First-principles data

[LDA] ordered In0.5Al0.375Ga0.125S0.375Se0.625 (Pm, monoclinic): formation energy from the elements = -0.66 eV/atom
[PBE] CdScInSe4 (P222): bulk modulus K = 27 GPa
[HSE06@PBE] FHNa2 (P4/mmm, tetragonal), (110) surface plane, 4.7 Å film: valence band maximum below the vacuum level = 5.45 eV
[PBEsol] ordered Cd0.4Hg0.2Zn0.4Se (Cm, monoclinic): calculated band gap = 0.42 eV
[HSE06] wurtzite indium monophosphide (P63mc, hexagonal): calculated widest DOS gap near the Fermi level E_F = 1.805 eV, calculated electronic gap between occupied and empty levels = 1.805 eV; vs experimental value: InP (P63mc): band gap 1.42 eV (nanostructure, 300 K, photoluminescence)
[PBEsol] ditantalum pentoxide (Cmmm, orthorhombic), (010) surface plane, 13.0 Å film: valence band maximum below the vacuum level = 5.64 eV
[MACE-MPA-0 (machine-learned potential)] KLaO6Ti2 (P4/mmm, tetragonal), neutral Vac_Ti, 40-atom cell, from the pure elements: formation enthalpy = 14.03 eV
[PBE] GeNiPdSi (Pm, monoclinic) (remark: doubtful: it includes the strain energy of another functional's geometry): formation energy from the elements = -0.38 eV/atom